HLuO₂ in Pmn2₁ | r2SCAN meta-GGA | lowest optical phonon at the zone centre (negative if imaginary) 85.98 cm⁻¹ | mean electronic relative permittivity 3.487 | long-wavelength refractive index (mean over directions) 1.867
In2TeSe in Cm, -1.6% uniaxial strain along [100] | HSE06@PBE | computed band gap 0.82 eV
Li₃Ga in Fm3̄m, lattice parameters set to Li₃Ag values | DFT (PBE) (remark: without LO-TO splitting) | top optical phonon 357 cm⁻¹
PbAu2O4 in I41/a | r2SCAN meta-GGA | volume 14.4 Å³ per atom
HfZr₂N₃ in Immm | PET-OMat-S (machine-learned potential) | volume 12.0 Å³ per atom
Ru₆CoNiSi₄ in Pm | r2SCAN meta-GGA (remark: doubtful: it includes the strain energy of another functional's geometry) | energy of formation -0.36 eV per atom
HfZr₂TiO₈ in C222 | HSEsol | computed band gap 4.56 eV
cuprite Cu₂O, uniaxial ε_[110] = +4.5%, ε_⊥ = 0 | DFT (PBE) (remark: without LO-TO splitting) | top optical phonon 567 cm⁻¹ [experiment: unstrained Cu2O (Pn-3m): highest zone-centre phonon = 637 cm⁻¹ (Γ4- (Γ15-) mode)]
CoZrN₂Cl in F222, +3.6% equibiaxial strain in (001), other strain components zero | DFT (PBEsol) | computed band gap 0.00 eV
rock-salt BaS in Fm-3m | PET-OMat-S (machine-learned potential) | volume 33.7 Å³ per atom [experiment: volume = 32.58 Å³/atom (diffraction)]
AgTaP₂ in R3̄m, pressurized to 10 GPa | DFT (PBEsol) | volume 15.3 Å³ per atom
TlAlAs₂ in P4/mmm, pressurized to 1.5 GPa | DFT (PBEsol) | lattice constant a 3.489 Å | lattice constant c 6.807 Å | density 7.639 g/cm³ | mean distance to the nearest neighbour 2.771 Å | shortest distance from Al to its first shell of neighbours 2.771 Å | longest distance from Al to its first shell of neighbours 2.771 Å